Q: What does GGA-PBEsol give for hexagonal SrPdAu4 in P-6m2?
A: The ΔHf is -0.48 eV/atom.

Q: What does r2SCAN meta-GGA give for hexagonal Cs2AgCuTe2 in P-6m2?
A: The ΔHf is -0.72 eV/atom.

Task: estimate the PET-MAD-S 1.6 (machine-learned potential) result for orthorhombic ordered Zr0.5Ti0.5S in Pmmn (periodic 2/2 multilayer).
Answer: ΔHf -1.67 eV/atom

Task: estimate the MACE-MPA-0 (machine-learned potential) result for LiHg2InSe2S2 in C2 (1 + 1 superlattice).
Answer: ΔHf -0.54 eV/atom

Task: estimate the r2SCAN meta-GGA result for SrLaAu4Sn4 in P4/nmm (2 + 2 superlattice).
Answer: ΔHf -0.63 eV/atom

Task: estimate the r²SCAN+SOC result for Sc2RuLi in Fm-3m (remark: doubtful: it includes the strain energy of another functional's geometry).
Answer: ΔHf -0.36 eV/atom

Measurements on KAuCl4 (P21/c) find a formation enthalpy of -609 kJ/mol (isoperibol solution calorimetry).
Q: What does GGA-PBEsol give for monoclinic KAuCl4 in C2/c?
A: The ΔHf is -0.97 eV/atom.

Q: What does GGA-PBEsol give for monoclinic Rb2AlGaS4 in Pm (periodic 2/2 multilayer)?
A: The ΔHf is -1.16 eV/atom.